First-principles data

LDA gives the (110) facet of Ti2GaAl [Pmmm, no. 47] (4.6 Å thin film) a density of states within about 0.2 eV of the Fermi level of 1.679 states/eV per atom. PBEsol gives the (100) facet of SrCu2O3 [Pmmn, no. 59] (5.9 Å thin film) a work function of 4.12 eV. PBE predicts that TaMoS3Se [P3m1, no. 156] has a density of states within about 0.4 eV of the Fermi level of 0.340 states/eV per atom. HSE06 gives Si substituting for Bi in a sheet of BiTeI (under +0.75% of biaxial strain in its plane, 14.3% Si) (remark: doubtful) an ionization potential of 5.71 eV. MACE-MPA-0 (machine-learned potential) gives MgCdZnO3 [P3m1, no. 156] (remark: without LO-TO splitting) a top optical phonon of 517 cm⁻¹. HSE03 gives BaScO2I [C2/c, no. 15] a calculated widest gap near the Fermi level of 3.950 eV and a calculated gap between filled and empty levels of 3.950 eV. LDA gives an isolated sheet of SO6I2 [C2/c, no. 15] (2-layer slab) an ionization potential of 7.37 eV. LDA gives GeSb2Se4 [R3m] (remark: doubtful: the gap is so narrow that the bands may be inverted) a mean electron mass of 0.17 electron masses. PBEsol gives Sn substituting for Sb in Heusler MnNi2Sb [Fm-3m] (1 in 8) a density of states within about 0.4 eV of the Fermi level of 0.579 states/eV per atom, a spin polarisation near the Fermi level of -12.72 %, a net spin moment of the cell of 31.1 μB and a largest spin moment on one atom of 3.433 μB. LDA predicts that Pb substituting for Bi (site 1 of 2) in ScBi2GaO6 [R3] (1 in 8) has a net spin moment of the cell of 1 μB and a largest spin moment on one atom of 0.268 μB. PBEsol gives Fe2AlO4 spinel a lattice constant a of 8.247 Å, a density of 4.799 g/cm³, a mean distance to the nearest neighbour of 1.866 Å and a mean distance from Al to its 4 nearest neighbours of 1.788 Å. When it is measured, a = 8.31 Å (powder XRD). PBEsol predicts that a (100) film of Li2VO2F (about 9 Å thick (on the ordered crystal's own axes), with Ni for the outermost V) has a work function of 3.78 eV.